Computed values

1. trigonal Ge3Br2I4 [#164], -1% equibiaxial strain in (0001): rev-vdW-DF2 calculated electronic band gap 1.2 eV
2. Y2O3 [Pbcn]: DFT (PBE) calculated electronic band gap 4.4 eV [measured: Y2O3 (cubic, Ia-3): band gap = 5.6 eV]
3. trigonal PbGe5C2 [#156], P = 0.5 GPa: revPBE calculated electronic band gap 0.0 eV
4. Zr3CN2 [C2/m], C2/m order with 44% unlike pairs: vdW-DF-cx calculated electronic band gap 0.0 eV
5. monoclinic RuCoNi2Ge4 [#6], +1.5% equibiaxial strain in (001): DFT (PBE) calculated electronic band gap 0.0 eV
6. tetragonal Pb2ZrNbO6 [#123]: SCAN calculated electronic band gap 0.0 eV
7. tetragonal Sr2HfNbO6 [#123]: WC calculated electronic band gap 0.0 eV
8. wurtzite GaP: HSE06@PBE calculated electronic band gap 2.2 eV [measured: GaP (wurtzite, P63mc): band gap = 2.13 eV (nanostructure, 4 K)]
9. tetragonal CdHgS2 [#115], with the lattice vectors of CdHgSe2: r²SCANh calculated electronic band gap 1.0 eV
10. MoSe2, 2D slab, -2.4% in-plane uniaxial strain perpendicular to the shortest lattice vector: HSE03 calculated electronic band gap 1.9 eV
11. rhombohedral Na2TaNbO6 [#146], +3% equibiaxial strain in (0001): HSE06@PBE calculated electronic band gap 4.4 eV
12. tetragonal InAlN2 [#122], +3.6% equibiaxial strain in (001): HSE06@PBE calculated electronic band gap 2.2 eV [measured: Al0.5In0.5N (alloy, wurtzite, P63mc): optical gap = 2.56 eV (film, sputtered on sapphire, degenerate n-type 10^20-10^21 cm-3, Burstein-Moss shifted)]
13. monoclinic InGaP2 [#8], [100] axis strained uniaxially by -0.75%: PBE0@PBE calculated electronic band gap 2.1 eV [measured: unstrained Ga0.5In0.5P (alloy, F-43m): band gap = 1.85 eV (direct)]
14. tetragonal PbTiO3, +2% (110) biaxial strain, out-of-plane dimension fixed: DFT (PBE) calculated electronic band gap 2.0 eV
15. rhombohedral Li2BiNbO6 [#146]: GW (G0W0@PBE) calculated electronic band gap 2.7 eV
16. trigonal In6As5Sb [#156]: PBE0 calculated electronic band gap 0.6 eV
17. rhombohedral SrPbCl4 [#166], [11-20] axis strained uniaxially by +4.5%: HSE06@PBE calculated electronic band gap 5.4 eV
18. Mo [Im-3m], at 4 GPa: DFT (PBEsol) calculated electronic band gap 0.0 eV [measured: Mo (Im-3m) at ambient pressure: band gap = 0 eV (a metal, no gap)]
19. Al2InGaO6 [P-3m1]: DFT (PBE) calculated electronic band gap 2.5 eV
20. trigonal Sc2InN3 [#164], +2% (10-10) biaxial strain, out-of-plane dimension fixed: HSEsol calculated electronic band gap 1.7 eV
21. tetragonal InAlP2 [#115]: hybrid DFT (HSE06) calculated electronic band gap 2.3 eV [measured: In0.5Al0.5P (zincblende random alloy, F-43m): smallest direct gap = 2.6 eV (film, low-temperature optical absorption)]
22. rhombohedral MgSO [#160], -0.8% equibiaxial strain in (0001): hybrid DFT (HSE06) calculated electronic band gap 0.5 eV
23. trigonal Zn8S7Se [#156], P = 5 GPa: HSE06@PBE calculated electronic band gap 3.0 eV
24. tetragonal HfSn3S8 [#115]: DFT (PBE) calculated electronic band gap 0.0 eV
25. tetragonal SrMnBi2 [#129]: revPBE calculated electronic band gap 0.0 eV
26. orthorhombic Ga2AlSb3 [#44]: HSE06@PBE calculated electronic band gap 0.8 eV
27. triclinic Na4Mg2SeS3 [#1]: LAK calculated electronic band gap 3.3 eV
28. GeS [Fm-3m], on the lattice of GeSe: TASK calculated electronic band gap 0.7 eV [measured: unstrained GeS (orthorhombic): band gap = 1.6 eV (indirect)]
29. trigonal S [#154], [1-100] axis strained uniaxially by -3%: PBE+D3(BJ) calculated electronic band gap 1.6 eV [measured: unstrained S (Fddd): band gap = 2.6 eV (300 K)]
30. rocksalt YSb, with the lattice vectors of YBi: PW91 calculated electronic band gap 0.0 eV
31. monoclinic Ta3NbO10 [#6]: HSE06@PBE calculated electronic band gap 3.6 eV
32. monoclinic Mn4GaAlB4 [#12], +1.5% equibiaxial strain in (010): revPBE calculated electronic band gap 0.0 eV